Computed values

- Hf<sub>2</sub>V<sub>3</sub>Ni (R-3m): PET-OMat-S (machine-learned potential) lowest zone-center optical phonon frequency (negative if imaginary) 120.3 cm-1
- In<sub>4</sub>AlN<sub>5</sub> (R3m), under uniaxial strain of -1.5% in the [1-100] direction: HISS atomic volume 14.1 Å³ per atom
- Ag<sub>2</sub>CuAsTe<sub>4</sub> (I-4), +2% biaxial strain parallel to (110): r²SCAN+D3(BJ)-ATM+SOC average DOS within approximately ±0.2 eV of the Fermi level 0.237 states/eV per atom
- LiSr<sub>2</sub>LaSe<sub>4</sub> (P2/m): HISS bulk modulus B 46 GPa
- GaAl<sub>4</sub>BAs<sub>6</sub> (Cm): DFT-PBEsol atomic volume 21.1 Å³ per atom
- AlBN<sub>2</sub> (P3m1), biaxially strained by +1% in the (0001) plane, cell otherwise fixed: HSEsol calculated bandgap energy 5.54 eV
- MoAl<sub>3</sub> (P4/mmm): OFR2 atomic volume 15.4 Å³ per atom; vs experiment: MoAl3 (Cm): volume = 15.11 Å³/atom (diffraction)
- GaAl3P2Sb2 (R3m): r²SCAN+SOC atomic volume 24.7 Å³ per atom
- Ba<sub>2</sub>Zn<sub>4</sub>Al<sub>2</sub>SiGe (Amm2), under uniaxial strain of -1.5% in the [001] direction: DFT-r2SCAN lowest zone-center optical phonon frequency (negative if imaginary) 54.08 cm-1
- rhombohedral Ba<sub>2</sub>BiSbO<sub>6</sub>, at 2 gigapascals: DFT-r2SCAN unit-cell parameter a 6.053 Å, unit-cell parameter c 14.65 Å, density ρ 7.518 g/cm³, average nearest-neighbor distance ⟨d<sub>NN</sub>⟩ 2.176 Å, average Ba-site bond length (6 nearest neighbors) 2.869 Å; vs experiment: Ba2BiSbO6 (R-3) at ambient pressure: a = 6.057, c = 14.781 Å (diffraction)
- Na2TlTaSe4 (I-42m): DFT-PBEsol effective mass of electrons 0.97 m0
- Sr<sub>2</sub>ZnAl<sub>6</sub> (C2/m), lattice fixed to that of Ca<sub>2</sub>ZnAl<sub>6</sub>: r²SCAN+SOC average DOS within approximately ±0.2 eV of the Fermi level 0.327 states/eV per atom
- ScCo4Zn (F-43m), +4.5% uniaxial strain along [111]: DFT-r2SCAN atomic volume 13.1 Å³ per atom
- YNbO<sub>4</sub> (yttrium niobate) (C2/m): r²SCAN+D3(BJ)-ATM effective mass of electrons 1.25 m0
- MgScSi2 (P4/mmm): MACE-MPA-0 (machine-learned potential) (remark: without LO-TO splitting) maximum zone-center phonon frequency (no LO-TO splitting) 283 cm-1
- HfTaInAl (P4mm): TM (remark: doubtful) mean Fermi speed 4.147 10⁵ m/s